Simulation summary

Compound	Space group	Case	Method	Remark	Result	expt.
Sn$_2$Ni$_3$Sb$_2$	C2/m	(001) surface plane, 5.1 Å thick film	MACE-MPA-0 (machine-learned potential)	-	surface energy σ 0.62 J/m^2	-
hcp copper	-	(10$\bar{1}$0) surface plane, 13.1 Å thick film	r2SCAN	-	work function Φ 4.68 eV	Cu (Fm-3m): work function 4.5 eV (photoelectric)
3R-tungsten disulphide	R3m	-	PBE+D3(BJ)	-	atomic volume 17.4 A^3/atom	volume 17.74 Å³/atom (diffraction)
wurtzite aluminium phosphide	-	neutral P on the Al site (P$_{\mathrm{Al}}$), 48-atom simulation cell, P-rich chemical potentials	r²SCAN+D3(BJ)-ATM	-	formation energy E$_f$ 1.95 eV	-
Ti$_5$HfN$_6$	C2/m	(100) surface plane, 9.0 Å thick film	r2SCAN	-	electronic density of states near the Fermi level (within about 0.2 eV) 0.327 states/eV per atom	-
BiSb$_3$Se$_4$Te$_2$	-	neutral Bi on the Se site (Bi$_{\mathrm{Se}}$) (site 2 of 4) in a sheet, 20 atoms per supercell	PBEsol	doubtful	work function Φ 4.89 eV	-
In2Ga2Sb3P	R3m	-	SevenNet-l3i5 (machine-learned potential)	-	bulk modulus 36 GPa	-
Hf$_4$Se$_3$S$_5$	Cm	2D sheet, 2L	r²SCAN+rVV10	-	electron affinity χ 5.17 eV	-
sinoite (disilicon dinitride oxide)	-	(110) surface plane, 4.7 Å thick film	PBE0@PBE	-	electron affinity χ 2.53 eV	-
B$_6$P$_5$N	P31m	-	PET-MAD-S 1.6 (machine-learned potential)	-	G$_{Hill}$ 174.4 GPa; isotropic Young's modulus in the Voigt–Reuss–Hill (VRH) scheme 398.4 GPa; elastic stiffness coefficient c$_{11}$ 436.8 GPa; elastic stiffness coefficient c$_{12}$ 78.84 GPa; elastic stiffness coefficient c$_{13}$ 36.21 GPa; elastic stiffness coefficient c$_{33}$ 492.2 GPa	-
InLiO	P4/mmm	-	PW91	doubtful: it includes the strain energy of another functional's geometry	formation enthalpy -1.17 eV per atom	-
TiPdAlAs	Pmn21	(100) surface, 5.4 Å film	LDA	-	computed bandgap 0.00 eV	-
PbZnCu$_2$S$_4$	I$\bar{4}$	(100) surface plane, 5.5 Å thick film	revPBE+D3(BJ)	-	ionization potential 4.93 eV	-
wurtzite indium(III) nitride	P6$_3$mc	Eu-on-In substitution (Eu$_{\mathrm{In}}$), 25% Eu-doped	r2SCAN	-	total magnetic moment per cell 6 Bohr magnetons; largest atomic spin magnetic moment 6.043 Bohr magnetons	-
In$_2$TeSe	Cm	-	rev-vdW-DF2	-	atomic volume 33.0 A^3/atom	-
carborundum (SiC)	-	2D sheet	revTPSS	-	electron affinity χ 2.41 eV	-
Sn$_2$GeSi$_3$N$_8$	C2	Al-on-Si substitution (Al$_{\mathrm{Si}}$) (site 1 of 2), 1 out of 6	PBE	-	cell parameter a 9.806 Å; b-axis length 6.904 Å; cell length c 6.902 Å; doped-site bond distance d$_{avg}$, averaged over the 4 nearest neighbours 1.880 Å; ΔV/V (per-atom volumes) 1.667 %	-
L12 Pb$_3$La	Pm$\bar{3}$m	-	PBE	-	atomic volume 30.8 A^3/atom	volume 30.16 Å³/atom (diffraction)
VTi$_2$C$_2$N	I4mm	(110) surface plane, 8.4 Å thick film	PBEsol	-	surface energy σ 1.53 J/m^2	-
CaNi2P2	I4/mmm	(100) surface, 3.9 Å film	r2SCAN	-	work function Φ 3.68 eV	-
Li$_2$ClBr	P3m1	(11$\bar{2}$0) surface plane, 12.0 Å thick film	HSE06	-	ionization potential 8.08 eV	-
NbTiP$_2$	Imm2	(100) surface plane, 9.9 Å thick film	PBE	-	average nearest-neighbor distance 2.462 Å; z$_{max}$ − z$_{min}$ of the slab's atomic positions 8.287 Å; shortest interatomic distance d$_{min}$ 2.393 Å	-
Zn3S2Se	Cc	(010) surface, 11.4 Å film	LDA	-	ionization potential 6.04 eV	-
Cd$_2$SSe	P3m1	neutral S self-interstitial (S$_{\mathrm{i}}$), vs. pure elements, 36 atoms/cell	r2SCAN	-	formation energy E$_f$ 1.39 eV	-
(010) In2GaAlAs3P surface	#8	thickness t = 4.1 Å	PBEsol	-	surface energy σ 0.55 J/m^2	-
NiPtCo$_2$Si$_4$	Pm	-	PBEsol	-	formation enthalpy -0.67 eV per atom	-
anatase (titania)	-	(110) surface plane, 5.3 Å thick film	PBEsol	-	computed E$_g$ (direct) 2.865 eV	bulk TiO2 (anatase, I41/amd): smallest direct gap 3.5 eV
Ga$_3$InP$_2$As$_2$	Pm	-	PET-OMAD-S (machine-learned potential)	-	atomic volume 22.7 A^3/atom	-
Si$_2$GeSn	R3m	(11$\bar{2}$0) surface plane, 6.2 Å thick hydrogen-passivated film	HSE06	-	electron affinity χ 2.98 eV	-
AlSb	F-43m	(110) surface, 17.5 Å film	PBEsol	-	surface energy σ 0.63 J/m^2	-
copper diselenide (CuSe$_2$)	Pnnm	(100) surface plane, 12.7 Å thick film	PBEsol	-	computed bandgap 0.00 eV	bulk CuSe2 (phase not stated): band gap 0 eV (a metal, no gap)
Ga$_5$N$_2$PSb$_2$	Cm	-	SevenNet-l3i5 (machine-learned potential)	-	bulk modulus 56 GPa	-